When KCdWNbO6 (space group F-43m) is calculated with RPBE (remark: doubtful: it includes the strain energy of another functional's geometry), the E_form is -1.82 eV atom⁻¹.

We ran r²SCAN on IrCu2NiAl4 (space group Pmm2) (using the IrPt2NiAl4 cell parameters) and found that its average DOS within approximately ±0.2 eV of the Fermi level is 0.310 states/eV per atom.

When Mn3Fe3GaSi (space group R3m) is calculated with MACE-MPA-0 (machine-learned potential), the elastic modulus C44 is 63.47 GPa.

We ran LDA on TiAsCl (space group P3m1) (ε_biax = +0.5% in the (0001) plane) and found that its average volume per atom is 19.7 Å3/atom.

We ran GGA-PBE on NiMo (space group Pm-3m) and found that its E_form is 0.29 eV atom⁻¹.

When a two-dimensional crystal of As4P3Br3 (uniaxial strain εxx = +1.2%, x ∥ shortest lattice vector) is calculated with HSE06@PBE (remark: doubtful), the electron affinity is 4.35 eV.

We ran PET-OMAD-S (machine-learned potential) on TiAl3-type TaGa3 (+2% biaxial strain in (001), no Poisson relaxation) and found that its strain energy is 11.56 meV/atom and its mean in-plane normal stress in the tension-positive convention is 5.616 GPa.

When In6Ga2Te3Se5 (space group Pm) (ε_biax = -1% in the (001) plane) is calculated with PBE+D3(BJ) (remark: doubtful: the gap is so narrow that the bands may be inverted), the CBM effective mass is 0.06 m_e.

We ran GGA-PBE on Mn19Fe4C6 (space group Imm2) and found that its net magnetic moment μ is 0.54 μB per atom.

When Mo3ReS8 (space group P-6m2) (at p = 6 GPa) is calculated with PBE+D3(BJ), the average volume per atom is 15.8 Å3/atom.

When Hf6Ni16Sn6Ge (space group Fm-3m) is calculated with GGA-PBE, the computed band gap on the k-point mesh, which may exceed the true gap (0 if below 0.1 eV) is 0.00 eV.

When HfTa3Si4 (space group Pmm2) is calculated with GGA-PBEsol, the average DOS within approximately ±0.2 eV of the Fermi level is 0.445 states/eV per atom.

When In (I4/mmm) is measured, the volume is 26.02 Å³/atom (diffraction). When indium (space group I4_1/amd) is calculated with GGA-PBEsol (remark: doubtful), the average volume per atom is 26.6 Å3/atom.

When LuNi3Al9 (space group R32) is calculated with GGA-PBE, the net magnetic moment μ is 0.00 μB per atom.

When Sr2ScTaO6 (space group Pmm2) is calculated with GGA-PBE, the E_form is -3.15 eV atom⁻¹.

When MgZn3O4 (space group Pmm2) is calculated with PET-OMat-S (machine-learned potential), the minimum optical phonon frequency ω_min at the Γ point (imaginary modes negative) is 95.92 cm^-1.

Experiment gives Co (Fm-3m) a C12 of 160 GPa (298 K), a C44 of 92 GPa (298 K) and a Poisson's ratio of 0.337 (β (fcc), 298 K). Experiment gives Co (cubic close-packed (fcc), nanocrystalline, Fm-3m) an ordered moment of 1.8 μB (film, 21.6 nm, for Co, 300 K, SQUID magnetometry). Experiment gives Co (hcp, P63/mmc) a longitudinal speed of sound of 5730 m/s (293 K) and a transverse speed of sound of 3037 m/s (polycrystal). We ran PBE+rVV10L on cobalt (space group Fm-3m) and found that its elastic modulus C12 is 178.0 GPa, its elastic modulus C44 is 150.2 GPa, its maximum local spin moment is 1.680 μ_B, its Poisson's ratio (Hill) is 0.292, its longitudinal acoustic velocity (polycrystalline average) is 6.320 km s⁻¹ and its transverse sound velocity vt of the polycrystalline aggregate is 3.426 km s⁻¹.

When Au3Pd (space group Pmmn) is calculated with GGA-PBEsol, the average volume per atom is 16.3 Å3/atom.

We ran r²SCAN on TaZr2TiSi8 (space group Amm2) and found that its average DOS within approximately ±0.4 eV of the Fermi level is 0.350 states/eV per atom.

When MoSeTe (space group P3m1) (ordering with P3m1 symmetry, 7% of pairs unlike) is calculated with rev-vdW-DF2, the average volume per atom is 23.0 Å3/atom.

We ran PBE+D3(BJ) on WVSe4 (space group P-3m1) and found that its average DOS within approximately ±0.4 eV of the Fermi level is 0.277 states/eV per atom, its spin polarization near the Fermi level is -19.14 % and its maximum local spin moment is 0.845 μ_B.

When GeSi3 (space group P3m1) is calculated with GFN1-xTB (tight binding), the mh* (harmonic average over directions) is 0.317 m_e.

We ran GGA-PBEsol on TiTaSiGe (space group Pmmm) (ε_biax = -2% in the (001) plane) and found that its average volume per atom is 15.1 Å3/atom.

When fcc cobalt monohydride is calculated with MACE-MPA-0 (machine-learned potential), the average volume per atom is 6.3 Å3/atom.

We ran RPBE on Na2LiSc3S6 (space group P2/m) (at p = 5 GPa) and found that its average volume per atom is 18.0 Å3/atom.

When CsCuCl2 (space group Cmcm) is calculated with LDA, the CBM effective mass is 0.33 m_e.

In experiments on unstrained MgCl2 (R-3m), a = 3.632, c = 17.795 Å. In experiments on unstrained MgCl2 (hexagonal, R-3m), the density is 2.325 g/cm³ (observed). When α-magnesium chloride (space group R-3m) (ε_biax = +3% in the (0001) plane) is calculated with PBE+D3(BJ), the unit-cell parameter a is 3.725 Å, the unit-cell edge length c is 17.22 Å, the D_calc is 2.291 g/cm³, the average distance from each atom to its closest neighbor is 2.531 Å, the smallest first-neighbour distance of chlorine is 2.531 Å and the maximum first-shell bond length around chlorine is 2.531 Å.

We ran rSCAN on Ta2Nb3VN6 (space group P3m1) (+3% strain applied along the [1-100] axis) and found that its average volume per atom is 10.6 Å3/atom.

When niobium pentoxide (space group Cmmm) (+2.4% strain applied along the [100] axis) is calculated with SevenNet-l3i5 (machine-learned potential), the strain energy is 4.832 meV/atom and the σ (uniaxial, tension positive) is 4.564 GPa.

When Ag2ZnIn2S5 (space group P3m1) is calculated with PBE+D3(BJ) (remark: doubtful), the unit-cell edge length c is 35.75 Å.

When Mg3HgF8 (space group C2/m) is calculated with WC (remark: doubtful), the mh* (harmonic average over directions) is 7.001 m_e.

In the lab, CuGaO2 (R-3m) shows a density of 6.034 g/cm³ (X-ray). When copper gallium oxide (space group P4mm) is calculated with PBE+D3(BJ), the unit-cell parameter a is 3.937 Å, the unit-cell edge length c is 3.185 Å, the D_calc is 5.558 g/cm³ and the average distance from each atom to its closest neighbor is 1.996 Å.